Calculated properties

- wulfenite (PbMoO4) (I41/a): GGA-PBEsol C44 25.86 GPa, frequency of the highest optical mode at Γ in the computed cell 860.4 cm-1, Poisson's ratio νH in the Hill approximation 0.341, polycrystalline P-wave velocity 3.988 km/s, S-wave velocity of the polycrystalline material 1.958 km/s, Debye temperature ΘD from the average sound velocity 267.3 K; vs experiment: C44 = 26.4 GPa (experiment of Gabrielyan 1975), Poisson's ratio = 0.35, longitudinal speed of sound = 3.75 km/s, transverse speed of sound = 1.899 km/s (298 K, Hill average from single-crystal elastic constants, ultrasonic pulse), Debye temperature = 190 K (scheelite, from elastic constants)
- InScAl2N4 (R-3m): PET-MAD-S 1.6 (machine-learned potential) C44 139.7 GPa, Poisson's ratio νH in the Hill approximation 0.226, polycrystalline P-wave velocity 8.781 km/s, S-wave velocity of the polycrystalline material 5.225 km/s, Debye temperature ΘD from the average sound velocity 797.5 K
- defect chalcopyrite cadmium gallium telluride: PET-OMAD-S (machine-learned potential) C44 26.07 GPa, Poisson's ratio νH in the Hill approximation 0.248, polycrystalline P-wave velocity 3.024 km/s, S-wave velocity of the polycrystalline material 1.751 km/s, Debye temperature ΘD from the average sound velocity 183.6 K
- B2 InPd: GGA-PBEsol C44 56.88 GPa, Poisson's ratio νH in the Hill approximation 0.387, polycrystalline P-wave velocity 4.130 km/s, S-wave velocity of the polycrystalline material 1.773 km/s, Debye temperature ΘD from the average sound velocity 231.8 K